First-principles data

In experiments on KIO3 (P1), the optical gap is 4.02 eV (single crystal, 298 K, optical absorption edge). With G0W0 with spin-orbit coupling, we obtain for KIO3 in R3c a theoretical E_gap of 5.04 eV.
Experimentally, ZrV2O7 (Pa-3) has a highest zone-centre phonon of 1023 cm⁻¹ (powder, 295 K, Raman). Calculations on cubic zirconium pyrovanadate in Pa3̄ with r2SCAN (remark: without LO-TO splitting) yield a highest Γ-point phonon frequency of 1046 cm-1.
With r2SCAN+rVV10, we obtain for antifluorite disodium sulfide in Fm3̄m a lowest optical phonon frequency at Γ of 196 cm-1, a highest Γ-point phonon frequency including LO–TO splitting of 300 cm-1 and an average frequency of the IR-active modes of 218 cm-1.
With r2SCAN, we obtain for MnNaSb in P4/nmm a volume of 24.7 Å^3/atom.
With r2SCAN, we obtain for pyrite-type cadmium peroxide an electron effective mass of 2.83 m_e.
When SnSe (Pnma) is measured, the density is 6.18 g/cm³ (orthorhombic). With vdW-DF-cx, we obtain for SnSe in Pnma a density of 6.31 g/cm³, a decomposition energy (negative if stable) of -88 meV/atom and a D(EF) of 0.01 per eV per atom.
Calculations on AsMn₂SeTl in I4mm with r2SCAN+rVV10 yield a ΔHf of -0.55 eV/atom.
With r2SCAN, we obtain for IrSnTh in P6̄2m a phonon-limited resistivity at 300 K along the most conductive direction (r2SCAN) of 25.97 micro-ohm cm, a maximum-to-minimum directional resistivity ratio from the r²SCAN functional of 2.71, a Ziman resistivity ρe-ph at T = 77 K (r²SCAN) of 9.68 micro-ohm cm, a temperature coefficient of the phonon-limited resistivity at 300 K in r2SCAN of 0.342 % per K, a Drude transport lifetime τtr at T = 300 K of 18.9 fs and a Drude plasma frequency calculated with r2SCAN of 2.40 eV.
Calculations on CsFO₂Te in Cm with HSE06 yield a theoretical Eg (direct) of 3.38 eV.
Calculations on 1T-zirconium(IV) sulfide with r2SCAN+rVV10 yield a volume of 22.8 Å^3/atom.
With r2SCAN, we obtain for sodium magnesium trifluoride in Pm3̄m a high-frequency relative permittivity of 1.87, a wavenumber of the softest optical phonon of -47 cm-1 and a highest Γ-point phonon frequency including LO–TO splitting of 647 cm-1.
With r2SCAN, we obtain for Ga₂GeN₄Zn in P4̄2m an electron effective mass of 0.19 m_e.